[DFT-LDA] Mo₂IrO₆ (P-3m1, no. 164), at a pressure of 2.5 GPa (remark: not the ground state): net moment = 0.40 μB per atom
[DFT-LDA] CoPtBr₆ (C2/m, no. 12), ferromagnetically ordered: net moment = 0.38 μB per atom
[DFT (PBEsol)] PdCu₄ (P4₂/m, no. 84), under biaxial strain of -2.4% in the (001) plane: density of states within about 0.4 eV of the Fermi level = 0.339 states/eV per atom, energy relative to the unstrained cell = 7.597 meV/atom, mean in-plane stress, positive in tension = -3.990 GPa
[rVV10] 6R-tantalum diselenide, under biaxial strain of +1% in the (0001) plane: density of states within about 0.2 eV of the Fermi level = 0.678 states/eV per atom, energy relative to the unstrained cell = 2.370 meV/atom, mean in-plane stress, positive in tension = 1.652 GPa
[DFT (PBEsol)] SrAg2Al3 (P6/mmm): lowest optical phonon at the zone centre (negative if imaginary) = 97.12 cm⁻¹
[rev-vdW-DF2] SnMo₂S₈ (C2/m, no. 12): volume = 21.3 Å³ per atom
[revTPSS] high-pressure clinoenstatite (magnesium metasilicate): median energy of the optical transitions = 12.68 eV
[HSE06 hybrid DFT] NbTaInC (P-3m1): lowest optical phonon at the zone centre (negative if imaginary) = 63.59 cm⁻¹
[r2SCAN+D3(BJ)] GeBr4 (I-42m): hole mass (harmonic mean over directions) = 1.669 m_e
[DFT-LDA] ordered In₀.₆₂₅Ga₀.₃₇₅Te (Pm, no. 6), +1.5% (001) biaxial strain, out-of-plane dimension fixed (remark: doubtful): energy relative to the unstrained cell = 3.922 meV/atom
[DFT (PBEsol)] HfAu₄ (I4/mmm, no. 139): density of states within about 0.2 eV of the Fermi level = 0.387 states/eV per atom
[vdW-DF-cx] In₂YAl₂N₅ (I-4m2, no. 119): theoretical smallest direct gap = 1.078 eV
[vdW-DF] C12H8AgN5Se3 (C2) (remark: doubtful): mean electron mass = 0.66 electron masses
[DFT (PBEsol)] fluorite-type silica (Fm-3m, no. 225): theoretical smallest direct gap = 1.893 eV [observed: SiO2 (P42/mnm): optical gap = 8.75 eV (single crystal, 290 K, optical absorption threshold)]
[vdW-DF-cx] SrRu₂Se₆ (P-31m, no. 162): energy of formation = -0.50 eV per atom
[DFT-LDA] Zr₂InN (P6₃/mmc, no. 194): density of states within about 0.2 eV of the Fermi level = 0.419 states/eV per atom
[HSE06+D3] Ga₄Al₄Se₇S (P3m1, no. 156): theoretical smallest direct gap = 2.064 eV
[DFT (PBEsol)] WC-type ZrSe: density of states within about 0.2 eV of the Fermi level = 0.112 states/eV per atom, shear modulus (Hill average) = 79.91 GPa, Young's modulus (Hill average) = 199.3 GPa, elastic constant C11 = 189.5 GPa, elastic constant C12 = 80.54 GPa, elastic constant C13 = 102.2 GPa
[rVV10] BiSe2 (P-1), at 4 GPa: theoretical smallest direct gap = 0.225 eV
[r2SCAN+rVV10] Ga₄BN₄As (R3m, no. 160): volume = 12.6 Å³ per atom
[PBEsol+U] ZnPtF₆ (R-3, no. 148): theoretical band gap = 2.11 eV
[DFT-LDA] Pb₃ZrTi₂O₉ (Pm, no. 6): theoretical band gap = 1.92 eV
[SevenNet-l3i5 (machine-learned potential)] InGeO₃ (P-31m, no. 162): bulk modulus = 90 GPa
[HSEsol] OCl2 (I41/amd): theoretical smallest direct gap = 3.144 eV
[BLYP] TiC (titanium carbide) (P6₃/mmc, no. 194): volume = 11.2 Å³ per atom [observed: TiC (Fm-3m): volume = 10.13 Å³/atom (diffraction)]
[vdW-DF] C₁₄H₁₄PtO₁₆ (P-1, no. 2): mean electron mass = 2.09 electron masses
[DFT (PBEsol)] okayamalite (Ca₂B₂SiO₇), uniaxial strain ∥ [100]: -2% (remark: doubtful): hole mass (harmonic mean over directions) = 3.273 m_e
[r2SCAN meta-GGA] Y4SiO8 (C2/m): theoretical smallest direct gap = 4.186 eV
[HSE06 hybrid DFT] Cs2HgSe2 (C2/m), +2.4% biaxial strain in the (001) plane: theoretical band gap = 2.48 eV [observed: unstrained Cs2HgSe2 (Pbam): band gap = 2.9 eV (powder, diffuse reflectance)]
[DFT (PBEsol)] SrPdP₂O₆ (R3, no. 146): volume = 16.1 Å³ per atom
[r2SCAN meta-GGA] Cr2HgN (Pmmn): net moment = 1.19 μB per atom
[PBEsol+D3(BJ)-ATM+SOC] Sb₂InSn (P4/mmm, no. 123), under biaxial strain of -2% in the (001) plane (remark: doubtful: the k-mesh, or the interpolation on it, may be too coarse): density of states within about 0.2 eV of the Fermi level = 0.459 states/eV per atom, mean Fermi velocity = 9.193 10⁵ m/s